| Crystal | Symmetry | Functional | Result | experiment |
|---|---|---|---|---|
| NiCu | P3m1 | GGA-PBEsol | a-axis length 2.476 Å; cell parameter along the c axis 8.158 Å; volumetric mass density 9.374 g/cm³; ⟨dNN⟩ 2.458 Å; min. Ni–1NN distance 2.440 Å; longest Ni–neighbour distance in the first coordination sphere 2.496 Å | - |
| TlLi3 | Fm-3m | GGA-PBEsol | a-axis length 6.577 Å; volumetric mass density 5.257 g/cm³; ⟨dNN⟩ 2.848 Å | a = 6.671 Å (diffraction) |